{"compound": "CsRbSnI6", "space_group": "F-43m", "method": "revPBE", "calculated band gap [eV]": 0.51}
{"compound": "(001) bcc Ta surface", "system": "8.2 Å film", "method": "LDA (VWN)", "density of states within about 0.2 eV of the Fermi level [states/eV per atom]": 0.811}
{"compound": "(100) Mg2Ti3O8 surface", "space_group": "C2/m", "system": "14.6 Å film", "method": "GGA-PBEsol", "remark": "doubtful: it includes the strain energy of another functional's geometry", "surface energy [J/m²]": 0.75}
{"compound": "P", "system": "atomically thin sheet", "method": "WC", "electron affinity [eV]": 4.14}
{"compound": "MgAl2N2", "space_group": "R-3m", "system": "(11-20) surface, 7.6 Å film", "method": "GGA-PBE", "calculated band gap [eV]": 0.55}
{"compound": "monoclinic ZrO2", "space_group": "P21/c", "method": "GGA-PBEsol", "calculated widest gap near the Fermi level [eV]": 3.573, "calculated gap between filled and empty levels [eV]": 3.573, "experiment": "band gap = 5.3 eV"}
{"compound": "cadmium thiogallate (CdGa2S4)", "system": "point defect Zn_Ga (site 2 of 2), 1 in 10", "method": "revPBE", "calculated widest gap near the Fermi level [eV]": 2.270, "calculated gap between filled and empty levels [eV]": 0.000, "experiment": "undoped CdGa2S4 (I-4): band gap = 3.44 eV (298 K, direct; nature of gap disputed, absorption)"}
{"compound": "ordered Al0.75Ga0.25N", "space_group": "Pm-3m", "system": "point defect Va_Al^×, 32-atom cell, from the pure elements", "method": "LDA", "remark": "doubtful: it includes the strain energy of another functional's geometry", "defect formation energy [eV]": 7.86}
{"compound": "ordered InTe0.25S0.75", "system": "atomically thin sheet", "method": "GGA-PBE", "mean distance to the nearest neighbour [Å]": 2.592, "height between the outermost atoms [Å]": 3.533, "lattice constant a [Å]": 5.922, "lattice constant b [Å]": 8.083, "mean distance from S to its 3 nearest neighbours [Å]": 2.571, "mean distance from Te to its 3 nearest neighbours [Å]": 2.877}
{"compound": "(001) B27 TiSi surface", "system": "7.4 Å film", "method": "GGA-PBE", "remark": "doubtful: it includes the strain energy of another functional's geometry", "surface energy [J/m²]": 2.39}
{"compound": "(110) chalcopyrite AgGaSe2 surface", "space_group": "I-42d", "system": "8.4 Å film", "method": "TPSS", "ionization potential [eV]": 5.72}
{"compound": "ordered P2S1.5Se1.5", "space_group": "Cm", "system": "point defect Va_S^× (3-fold site), 30-atom cell", "method": "vdW-DF-C09", "density of states within about 0.4 eV of the Fermi level [states/eV per atom]": 0.212}
{"compound": "(11-20) ordered Ge0.75Si0.25 surface", "space_group": "P3m1", "system": "9.9 Å film, hydrogen-capped", "method": "GGA-PBE", "ionization potential [eV]": 4.59}
{"compound": "GaGe2SbTe5", "space_group": "P3m1", "system": "point defect Sb_Ge^× (site 1 of 2), 36-atom cell", "method": "rVV10", "density of states within about 0.4 eV of the Fermi level [states/eV per atom]": 0.359}
{"compound": "FeCoP", "space_group": "Pnma", "method": "GGA-PBEsol", "remark": "doubtful: the average over energy may be far from the value at the Fermi level itself, and can even change the other way", "density of states within about 0.4 eV of the Fermi level [states/eV per atom]": 0.646}
{"compound": "RuSi2", "space_group": "Fm-3m", "method": "LDA", "volume [Å³ per atom]": 14.6}
{"compound": "Zr2TaC2N", "space_group": "I4/mmm", "system": "(001) surface, 20.5 Å film", "method": "LDA (VWN)", "density of states within about 0.2 eV of the Fermi level [states/eV per atom]": 0.288}
{"compound": "Li2HfVO4", "space_group": "P4/mmm", "method": "PET-OMat-S (machine-learned potential)", "bulk modulus [GPa]": 172}
{"compound": "(010) FeNiB2 surface", "space_group": "Pmc21", "system": "11.7 Å film", "method": "r²SCAN", "remark": "doubtful: it includes the strain energy of another functional's geometry", "surface energy [J/m²]": 2.32}
{"compound": "Ir2PdZnB2", "space_group": "Cc", "method": "GGA-PBE", "density [g/cm³]": 12.71, "mean distance to the nearest neighbour [Å]": 2.189, "lattice constant a [Å]": 6.640, "lattice constant b [Å]": 10.07, "lattice constant c [Å]": 5.562, "β of the conventional cell [°]": 125.7}
{"compound": "Ba2TiNbO6", "space_group": "P4/mmm", "method": "RPBE", "density of states within about 0.4 eV of the Fermi level [states/eV per atom]": 0.218}
{"compound": "K4Na4AsPCl2", "space_group": "Pm", "system": "point defect P_i^×, 24-atom cell", "method": "SCAN", "net spin moment of the cell [μB]": 1, "largest spin moment on one atom [μB]": 0.166}
{"compound": "LuScSi2O7", "space_group": "C2", "system": "neutral O interstitial, 33-atom cell", "method": "GGA-PBEsol", "largest shift of a host atom [Å]": 0.963}
{"compound": "MnS", "space_group": "Fm-3m", "system": "Cr substituting for Mn, 12.5% Cr", "method": "GGA-PBE", "remark": "not the ground state", "density of states within about 0.4 eV of the Fermi level [states/eV per atom]": 0.555, "spin polarisation near the Fermi level [%]": -15.02, "net spin moment of the cell [μB]": 33.49, "largest spin moment on one atom [μB]": 4.121}